Calculated properties

Cu₃Al₂S₆ in R3, no. 146 / SevenNet-l3i5 (machine-learned potential) (remark: without LO-TO splitting) / highest Γ-point phonon frequency: 424 cm⁻¹
δ-WN, -1.5% biaxial strain parallel to (0001) / PET-OMAD-S (machine-learned potential) (remark: without LO-TO splitting) / highest Γ-point phonon frequency: 477 cm⁻¹
rhombohedral GeTe, uniaxial [0001] strain of -1.2% / PET-MAD-S 1.6 (machine-learned potential) (remark: without LO-TO splitting) / highest Γ-point phonon frequency: 144 cm⁻¹; vs experimental value: unstrained GeTe (rhombohedral, R3m): highest zone-centre phonon 122 cm⁻¹ (A1 mode, Raman)
ScAlN₂ in P3m1, no. 156, -1.5% biaxial strain parallel to (0001) / DFT-PBE (remark: without LO-TO splitting) / highest Γ-point phonon frequency: 668 cm⁻¹
YbMg₂Sb₂ in P3̄m1, no. 164 / DFT-r2SCAN (remark: without LO-TO splitting) / highest Γ-point phonon frequency: 246 cm⁻¹
Sr₆CN₂Se in P4/mmm, no. 123 / DFT-PBEsol (remark: without LO-TO splitting) / highest Γ-point phonon frequency: 451 cm⁻¹
L12 Ag₃In / DFT (LDA) (remark: without LO-TO splitting) / highest Γ-point phonon frequency: 176 cm⁻¹
LiBiO₃ in R3̄c, no. 167 / revPBE (remark: without LO-TO splitting) / highest Γ-point phonon frequency: 532 cm⁻¹
InGa₂PBi₂ in P3m1, no. 156 / PET-OMat-S (machine-learned potential) (remark: without LO-TO splitting) / highest Γ-point phonon frequency: 302 cm⁻¹
B2 YZn in Pm-3m, -2% biaxial strain in the (111) plane / DFT-PBE (remark: without LO-TO splitting) / highest Γ-point phonon frequency: 169 cm⁻¹
TlBr, ultrathin sheet / DFT-PBE (remark: without LO-TO splitting) / highest Γ-point phonon frequency: 106 cm⁻¹
stannite Cu2HgSiTe4 in I-42m / DFT-PBEsol (remark: without LO-TO splitting) / highest Γ-point phonon frequency: 350 cm⁻¹
CdZnSeTe in Pmm2, no. 25, -1.6% biaxial strain parallel to (100) / DFT-PBE (remark: without LO-TO splitting) / highest Γ-point phonon frequency: 180 cm⁻¹
LiGaMo2O8 in P-1, -1.2% biaxial strain in the (010) plane / DFT-r2SCAN (remark: without LO-TO splitting) / highest Γ-point phonon frequency: 997 cm⁻¹
AgLiTa₂O₆ in R3, no. 146 / DFT-PBE (remark: without LO-TO splitting) / highest Γ-point phonon frequency: 884 cm⁻¹
Fe3GaC in Pm-3m / DFT-PBEsol (remark: without LO-TO splitting) / highest Γ-point phonon frequency: 697 cm⁻¹
Ag₃Sn in Pm3̄m, no. 221 / DFT-PBEsol (remark: without LO-TO splitting) / highest Γ-point phonon frequency: 150 cm⁻¹
Zr₃Ag in Pm3̄m, no. 221 / DFT-PBEsol (remark: without LO-TO splitting) / highest Γ-point phonon frequency: 198 cm⁻¹
CdZn₃S₂Se₂ in R3m, no. 160, +1.2% biaxial strain parallel to (112̄0) / DFT-PBEsol (remark: without LO-TO splitting) / highest Γ-point phonon frequency: 323 cm⁻¹
ReO3-type WO₃ / PET-OMAD-S (machine-learned potential) (remark: without LO-TO splitting) / highest Γ-point phonon frequency: 582 cm⁻¹
MgCd₂O₃ in P3̄m1, no. 164 / DFT-PBE (remark: without LO-TO splitting) / highest Γ-point phonon frequency: 480 cm⁻¹
Se in P3₁21, no. 152, pressurized to 1.5 GPa / PBE+D4 (remark: without LO-TO splitting) / highest Γ-point phonon frequency: 201 cm⁻¹; vs experimental value: Se (trigonal, P3121) at ambient pressure: highest zone-centre phonon 233 cm⁻¹ (vibrational spectroscopy)
Sn₂SSe in R3̄m, no. 166, -3% biaxial strain parallel to (101̄0) / DFT (LDA) (remark: without LO-TO splitting) / highest Γ-point phonon frequency: 195 cm⁻¹
BaSnS₃ in P3m1, no. 156 / optB88-vdW (remark: without LO-TO splitting) / highest Γ-point phonon frequency: 314 cm⁻¹
zinc-blende GaSb in F4̄3m, no. 216, -4.5% biaxial strain parallel to (111) / CHGNet 0.3.0+D3(BJ) (machine-learned potential) (remark: without LO-TO splitting) / highest Γ-point phonon frequency: 146 cm⁻¹; vs experimental value: unstrained GaSb (zinc blende, F-43m): highest zone-centre phonon 225.6 cm⁻¹ (Raman scattering)
β-Sn3N4 in P63/m / PET-OMat-S (machine-learned potential) (remark: without LO-TO splitting) / highest Γ-point phonon frequency: 734 cm⁻¹
InNbC2 in P63mc / PET-OMat-S+D3(BJ) (machine-learned potential) (remark: without LO-TO splitting) / highest Γ-point phonon frequency: 824 cm⁻¹
HfZrSnS₆ in P3m1, no. 156 / PET-OMAD-S+D3(BJ) (machine-learned potential) (remark: without LO-TO splitting) / highest Γ-point phonon frequency: 361 cm⁻¹
Ga₃P₂As in P3m1, no. 156, using the In₃P₂As cell parameters / MACE-MPA-0 (machine-learned potential) (remark: without LO-TO splitting) / highest Γ-point phonon frequency: 269 cm⁻¹
AgLiCl₂ in R3̄m, no. 166 / MACE-MPA-0+D3(BJ) (machine-learned potential) (remark: without LO-TO splitting) / highest Γ-point phonon frequency: 291 cm⁻¹
KNi₂Se₂ in I4/mmm, no. 139, -1% biaxial strain parallel to (001) / DFT-PBEsol (remark: without LO-TO splitting) / highest Γ-point phonon frequency: 237 cm⁻¹
B2 AgY / optB88-vdW (remark: without LO-TO splitting) / highest Γ-point phonon frequency: 117 cm⁻¹